GGA-PBEsol predicts that ordered Hf0.5Zr0.5O2 in I-4m2, #119 has a static dielectric constant ε_0 of 14.1. In experiments on Hf0.5Zr0.5O2 (orthorhombic Pca2_1 (ferroelectric), Pca21), the static permittivity is 32 (film, 10 nm, 300 K, capacitance-electric field measurement).
GGA-PBEsol gives AlCu in P-6m2 (on the lattice of CoCu) an average DOS within approximately ±0.2 eV of the Fermi level of 0.210 states/eV per atom and an average Fermi velocity of 9.297 10⁵ m/s.